Simulation summary

Formula; Space group; Case; Functional; Remark; Result; measured
SnGe2; Cm; Sb substituting for Sn (next to 1 Ge and 3 Sn), 1 in 12; vdW-DF2; -; electronic DOS in a window of about ±0.4 eV centered on the Fermi energy 0.193 states/eV per atom; -
CoPt3; I4/mmm, no. 139; (100) face, slab thickness = 7.6 Å; r²SCAN+rVV10; -; total magnetic moment per atom 0.77 μ_B/atom; -
IrCu; C2/m, no. 12; (010) face, slab thickness = 8.0 Å; DFT-HSE06; doubtful: it includes the strain energy of another functional's geometry; surface energy per unit area 2.03 J m-2; -
tetragonal ZnV2O4; -; -; optPBE-vdW; -; "electronic DOS in a window of about ±0.4 eV centered on the Fermi energy 0.588 states/eV per atom; maximum local spin moment 1.563 Bohr magnetons"; ordered moment = 0.65 μB (for V, 1.8 K, neutron powder diffraction)
InAlBP3; Imm2, no. 44; (010) face, slab thickness = 3.7 Å; DFT (LDA); doubtful: it includes the strain energy of another functional's geometry; surface energy per unit area 0.80 J m-2; -
GdNi4In; F-43m; -; DFT-r2SCAN; -; total magnetic moment per atom 1.14 μ_B/atom; saturation moment per atom = 1.15 μB (powder, 2 K, SQUID magnetometry)
Ca4MgNbO6; C2/m; -; SevenNet-0 (machine-learned potential); -; "G_Hill 58.38 GPa; Hill-averaged Young's modulus 148.8 GPa; maximum zone-centre phonon frequency ω_max of the modelled cell 435.8 cm-1; energy of mixing ΔE_mix (reference states: Mg5NbO6 and Ca5NbO6, both in space group C2/m) 23.95 meV/atom; ν (Hill average) 0.275; longitudinal wave velocity of the polycrystalline aggregate 6.802 km/s"; -
ordered Cd0.25Hg0.25Zn0.5Te; Cm, no. 8; (010) face, slab thickness = 11.1 Å; r²SCAN+D3(BJ)-ATM; -; VBM depth below vacuum 5.38 eV; -
MgSc2Hf; R-3m, no. 166; (10-10) face, slab thickness = 5.5 Å; DFT-PBEsol; -; electronic DOS in a window of about ±0.2 eV centered on the Fermi energy 1.488 states/eV per atom; -
In4P3Sb; Pmm2; neutral P vacancy (site 2 of 2), 32-atom cell, from the pure elements; DFT-HSE06; doubtful: it includes the strain energy of another functional's geometry; defect formation energy 2.89 eV; -
Cu3Ag6Pd3Sn4; Cm, no. 8; -; BLYP; -; computed band gap Eg 0.00 eV; -
TiSn2O6; P42/mnm; Cl substituting for O (site 2 of 2), 1 in 24; r²SCAN+D3(BJ)-ATM; -; "total magnetic moment per cell 1 Bohr magnetons; maximum local spin moment 0.282 Bohr magnetons"; -